DFT results

r²SCAN run on FeNi2W [P4/mmm] finished: volume = 11.5 Å³ per atom
optB88-vdW run on YNbSn [P4/nmm], neutral Y interstitial, 24-atom cell, from the pure elements (remark: doubtful: it includes the strain energy of another functional's geometry) finished: defect formation energy = 3.63 eV
PET-MAD-S 1.6 (machine-learned potential) run on Sn2As2Te5 [P-3m1], Bi_{Te} defect (next to 3 As), 1/20 substitution (remark: doubtful: it includes the strain energy of another functional's geometry) finished: substitution energy = -0.02 eV
r2SCAN+D3(BJ) run on Zr2TiS6 [P-3m1] finished: calculated widest gap near the Fermi level = 0.620 eV, calculated gap between filled and empty levels = 0.620 eV
BEEF-vdW run on Hf4Ta2Al3C3 [C2/c], neutral v_{Hf} defect (site 1 of 2), 24-site supercell, all Δμ = 0 relative to the elemental phases (remark: doubtful: it includes the strain energy of another functional's geometry) finished: defect formation energy = 4.87 eV
PBEsol+DMFT run on lithium hexahydridoplatinate(IV) [Fm-3m], Cr_{Pt} defect, 1/8 substitution finished: largest lasting moment of a d shell in the paramagnet = 3.187 μB, largest instantaneous moment of a d shell = 3.341 μB
HSE run on HfPtPdCu(100) [I-4m2], d_slab = 4.0 Å finished: density of states within about 0.2 eV of the Fermi level = 0.604 states/eV per atom
r2SCAN+D3(BJ) run on HfZr3Se8 [R-3m], neutral Li interstitial, 24-atom cell finished: largest shift of a host atom = 0.047 Å
r²SCAN run on Y2PdCuAl4 [Amm2] finished: lattice constant a = 6.825 Å, lattice constant b = 4.242 Å, lattice constant c = 10.23 Å, density = 5.107 g/cm³, mean distance to the nearest neighbour = 2.625 Å, shortest distance between two atoms = 2.524 Å
GGA-PBEsol run on AgCd2GaS4 [I-42m] finished: volume = 22.8 Å³ per atom [experimental value: AgCd2GaS4 (Pmn21): volume = 23.30 Å³/atom (293 K, diffraction)]
HISS run on CaMnSb2 [P4/nmm], (100) surface, 6.4 Å film (remark: not the ground state) finished: net moment = 0.85 μB per atom
r²SCAN run on Zr8C3N2 [C2/m] finished: energy of formation = -1.17 eV per atom
HSE12s run on Ag7Cu2 [C2/m] finished: density of states within about 0.2 eV of the Fermi level = 0.228 states/eV per atom
TM run on Rb3LaCl6 [C2/m] (remark: doubtful: it includes the strain energy of another functional's geometry) finished: energy of formation = -2.25 eV per atom
r²SCAN run on palladium(II) selenide [P42/mmc] finished: lattice constant a = 3.674 Å, lattice constant c = 6.481 Å, density = 7.037 g/cm³, mean distance to the nearest neighbour = 2.450 Å, shortest distance between two atoms = 2.450 Å [experimental value: PdSe (P42/m): density = 7.8 g/cm³]
HSE run on Mg5Al9 [R-3m], Si_{Al} defect (site 1 of 3), 1/36 substitution finished: density of states within about 0.4 eV of the Fermi level = 0.363 states/eV per atom